Within r2SCAN+D3(BJ), C5H7N3O3 (P21/c, No. 14) (under 2 GPa) is found to have a volume of 8 Å3/atom. In experiments on C5H7N3O3 (P21/c) at ambient pressure, the volume is 9.51 Å³/atom (120 K, diffraction). Within PET-OMAD-S (machine-learned potential), CuCoSnSe4 (Imma, No. 74) (under biaxial strain of +3% in the (001) plane) is found to have a volume of 21 Å3/atom. Within SevenNet-l3i5 (machine-learned potential), Sr3MnFeO7 (I4mm, No. 107) is found to have a volume of 13 Å3/atom. Within BEEF-vdW, SrTa2O6 (C2/m, No. 12) is found to have a volume of 15 Å3/atom. In experiments on SrTa2O6 (Pnma), the volume is 13.12 Å³/atom (diffraction). Nb8Ni3Pt (C2/m, No. 12) was studied in HISS+SOC, where its volume equals 16 Å3/atom. Within r²SCAN, V4Co4Zn3Cu (I4mm, No. 107) is found to have a volume of 12 Å3/atom. Within r²SCAN, Ti4FeAu3 (P4/mmm) (-0.75% biaxial strain in the (110) plane) is found to have a volume of 16 Å3/atom. ordered NbSe0.75S1.25 (Cm, No. 8) (Cm site ordering, fraction of unlike pairs = 58%) was studied in rVV10, where its volume equals 21 Å3/atom. Within LAK, WSb2 (Pnnm, No. 58) is found to have a volume of 24 Å3/atom. KNdO2 (R-3m, No. 166) was studied in MACE-MPA-0 (machine-learned potential), where its volume equals 18 Å3/atom. Within r²SCAN, Ba3CaO4 (Cmmm) is found to have a volume of 19 Å3/atom. Ba3FeSn2O9 (P-3m1) (-1.6% uniaxial strain along [11-20]) was studied in optPBE-vdW, where its volume equals 14 Å3/atom.